Relaxed structures from a DFT study of Ir on Ge's site in GeSi (F-43m)

They can include metastable forms and reference structures, such as a clean host or a free molecule. Learned potentials proposed many of the starting structures, and made any amorphous part.

A periodic cell (Ge26IrSi27, charge -2, net moment 1 μB), relaxed in DD-RSH-CAM with forces of up to 0.11 eV/Å left:
54
Lattice="-8.3202 0 8.3202 0 8.3202 8.3202 -8.3202 8.3202 0" pbc="T T T"
Ge -11.012 8.315 2.699
Ge -5.498 8.313 2.818
Si -6.918 6.908 4.146
Si -9.685 9.713 4.149
Si -4.155 4.148 4.159
Ge -8.306 8.299 5.539
Ge -5.557 5.511 5.566
Ge -11.084 11.075 5.553
Si -6.936 4.087 6.938
Si -9.697 6.918 6.937
Si -4.138 6.91 6.925
Si -12.489 9.71 6.949
Si -6.926 9.707 6.932
Si -9.708 12.498 6.925
Ir -8.33 0.236 8.305
Ge -8.314 5.498 8.318
Ge -11.096 8.298 8.327
Ge -5.533 8.299 8.312
Ge -8.313 11.103 8.32
Ge -13.873 11.049 8.389
Ge -11.023 13.913 8.354
Si -9.486 15.381 9.52
Si -9.694 4.088 9.697
Si -12.492 6.909 9.714
Si -6.932 6.918 9.701
Si -15.228 9.552 9.745
Si -9.702 9.708 9.705
Si -4.139 9.713 9.687
Si -12.461 12.503 9.694
Si -6.92 12.504 9.712
Ge -8.349 13.905 11.04
Ge -11.071 5.51 11.073
Ge -8.321 8.3 11.099
Ge -16.566 11.056 11.089
Ge -11.092 11.099 11.096
Ge -5.546 11.076 11.084
Ge -13.846 13.866 11.106
Si -9.709 6.909 12.49
Si -12.474 9.709 12.479
Si -6.944 9.714 12.49
Si -15.257 12.504 12.493
Si -9.695 12.507 12.461
Si -12.473 15.303 12.479
Ge -11.132 8.312 13.818
Ge -13.856 11.099 13.862
Ge -8.386 11.067 13.858
Ge -16.602 13.907 13.922
Ge -11.103 13.865 13.853
Ge -13.936 16.633 13.938
Si -9.742 9.596 15.192
Si -12.492 12.506 15.263
Si -15.449 15.381 15.452
Ge -11.086 11.061 16.564
Ge -13.921 13.912 16.601

A periodic cell (Ge26IrSi27, charge -3), relaxed in DD-RSH-CAM with forces of up to 0.12 eV/Å left:
54
Lattice="-8.3202 0 8.3202 0 8.3202 8.3202 -8.3202 8.3202 0" pbc="T T T"
Si -6.928 6.92 4.112
Si -9.69 9.714 4.128
Si -4.16 4.164 4.159
Ge -8.31 8.302 5.526
Ge -11.102 11.059 5.543
Ge -5.558 5.547 5.559
Ge -8.285 13.875 5.6
Si -6.932 4.117 6.934
Si -9.708 6.929 6.932
Si -4.11 6.92 6.925
Si -6.924 9.704 6.928
Si -9.723 12.48 6.918
Si -12.518 9.711 6.952
Ir -8.318 0.177 8.321
Ge -8.319 5.519 8.322
Ge -11.116 8.301 8.33
Ge -5.522 8.301 8.311
Ge -8.321 11.091 8.32
Ge -5.61 13.885 8.274
Ge -13.867 11.09 8.398
Ge -11.029 13.884 8.36
Si -9.458 15.307 9.478
Si -9.708 4.116 9.707
Si -12.535 6.923 9.711
Si -6.929 6.931 9.71
Si -15.286 9.647 9.694
Si -9.715 9.703 9.715
Si -4.122 9.711 9.691
Si -12.465 12.511 9.706
Si -6.92 12.485 9.718
Ge -8.36 13.876 11.04
Ge -10.981 16.601 10.988
Ge -11.086 5.548 11.077
Ge -8.328 8.301 11.116
Ge -13.883 8.368 11.083
Ge -16.567 11.096 11.1
Ge -11.108 11.091 11.112
Ge -5.541 11.062 11.096
Ge -13.843 13.875 11.116
Si -9.717 6.92 12.525
Si -12.48 9.675 12.48
Si -6.947 9.713 12.513
Si -15.251 12.509 12.493
Si -9.702 12.502 12.472
Si -12.475 15.33 12.484
Ge -11.081 8.367 13.875
Ge -13.848 11.091 13.853
Ge -8.391 11.088 13.868
Ge -11.112 13.866 13.85
Ge -13.976 16.599 13.975
Si -9.672 9.64 15.271
Si -12.491 12.503 15.262
Si -15.502 15.306 15.483
Ge -11.086 11.082 16.564

A periodic cell (Ge26IrSi27, charge -1, net moment 2 μB), relaxed in DD-RSH-CAM with forces of up to 0.14 eV/Å left:
54
Lattice="-8.3202 0 8.3202 0 8.3202 8.3202 -8.3202 8.3202 0" pbc="T T T"
Si -6.93 6.94 4.134
Si -9.698 9.713 4.149
Si -4.16 4.165 4.16
Ge -5.547 5.558 5.544
Ge -8.317 8.312 5.538
Ge -11.1 11.081 5.542
Ge -8.316 13.869 5.564
Si -6.929 4.157 6.928
Si -9.707 6.933 6.934
Si -4.136 6.941 6.927
Si -12.493 9.711 6.942
Si -6.929 9.703 6.931
Si -9.713 12.472 6.927
Ir -8.315 0.053 8.324
Ge -8.319 5.537 8.321
Ge -11.103 8.311 8.323
Ge -5.536 8.312 8.319
Ge -13.872 11.094 8.34
Ge -8.32 11.086 8.32
Ge -11.071 13.872 8.325
Ge -5.57 13.871 8.309
Si -9.581 15.277 9.589
Si -9.712 4.157 9.711
Si -12.508 6.941 9.71
Si -6.931 6.933 9.708
Si -15.301 9.66 9.669
Si -9.71 9.703 9.711
Si -4.146 9.711 9.701
Si -12.478 12.487 9.714
Si -6.929 12.476 9.711
Ge -11.039 16.633 11.043
Ge -11.098 5.558 11.092
Ge -8.321 8.312 11.104
Ge -13.883 8.359 11.079
Ge -16.62 11.098 11.091
Ge -11.098 11.088 11.102
Ge -5.544 11.082 11.096
Ge -13.857 13.87 11.103
Ge -8.33 13.869 11.075
Si -9.714 6.94 12.502
Si -12.479 9.695 12.482
Si -6.94 9.713 12.493
Si -15.245 12.487 12.482
Si -9.709 12.483 12.483
Si -12.477 15.278 12.483
Ge -11.077 8.359 13.882
Ge -13.859 11.088 13.862
Ge -8.341 11.091 13.876
Ge -11.1 13.866 13.861
Ge -13.92 16.632 13.919
Si -9.653 9.651 15.299
Si -12.476 12.483 15.251
Si -15.379 15.275 15.371
Ge -11.082 11.088 16.621

A periodic cell (Ge26IrSi27, charge -1), relaxed in DD-RSH-CAM with forces of up to 0.12 eV/Å left:
54
Lattice="-8.3202 0 8.3202 0 8.3202 8.3202 -8.3202 8.3202 0" pbc="T T T"
Ge -2.734 0.028 2.741
Ge -8.335 5.611 2.736
Ge -2.746 5.485 2.753
Ge -8.265 11.029 2.764
Ge -5.456 8.281 2.866
Si -4.156 4.144 4.163
Si -6.917 6.913 4.187
Si -9.695 9.72 4.173
Ge -2.856 8.28 5.462
Ge -5.581 0.029 5.584
Ge -5.564 5.485 5.576
Ge -8.316 8.308 5.557
Ge -11.08 11.098 5.564
Ge -5.551 11.107 5.555
Si -6.953 4.075 6.946
Si -9.698 6.915 6.943
Si -4.175 6.914 6.925
Si -12.472 9.718 6.947
Si -6.936 9.717 6.942
Si -9.705 12.515 6.934
Ir -8.338 0.244 8.304
Ge -8.319 5.494 8.321
Ge -13.912 5.614 8.306
Ge -11.085 8.307 8.325
Ge -5.551 8.306 8.319
Ge -8.316 11.116 8.324
Ge -11.039 13.935 8.338
Ge -13.89 11.022 8.375
Si -9.533 15.428 9.575
Si -9.691 4.076 9.689
Si -12.457 6.913 9.723
Si -6.939 6.913 9.7
Si -9.7 9.717 9.703
Si -4.163 9.719 9.693
Si -12.469 12.498 9.696
Si -6.928 12.519 9.713
Si -15.204 9.468 9.778
Ge -8.32 8.307 11.086
Ge -11.086 11.107 11.088
Ge -5.553 11.096 11.083
Ge -13.858 13.863 11.101
Si -9.716 6.915 12.461
Si -12.476 9.743 12.484
Si -6.945 9.721 12.472
Si -15.262 12.502 12.496
Si -9.702 12.517 12.456
Si -12.482 15.277 12.479
Ge -8.303 5.613 13.916
Ge -8.386 11.055 13.852
Ge -11.103 13.87 13.859
Si -9.785 9.555 15.153
Si -12.502 12.514 15.261
Si -15.397 15.429 15.417
Ge -11.095 11.048 16.575
